| Compound | Symmetry | System | lab value | Functional | Remark | Result |
|---|---|---|---|---|---|---|
| stannite Cu2CdSnS4 | I-42m | +1% uniaxial strain along [100] | unstrained Cu2CdSnS4 (I-42m): band gap 1.38 eV | r2SCAN | - | calculated energy gap 0.30 eV |
| Rb2CaF2I2 | I4/mmm | - | - | PET-MAD-S 1.6 (machine-learned potential) | - | C44 9.05 GPa; Voigt-Reuss-Hill Poisson ratio ν_VRH 0.223; longitudinal wave velocity of the polycrystalline aggregate 3.068 km s⁻¹; transverse elastic wave velocity in the polycrystal 1.833 km s⁻¹; Debye temperature ΘD from the average sound velocity 195.8 K |
| Nb3Fe2Ni | I4/mmm | with the lattice vectors of Hf3Fe2Ni | - | r2SCAN | doubtful | calculated energy gap 0.00 eV |
| Pb3Sn2HgS6 | C2/m | - | - | PET-MAD-S 1.6 (machine-learned potential) | - | bulk modulus B 29 GPa |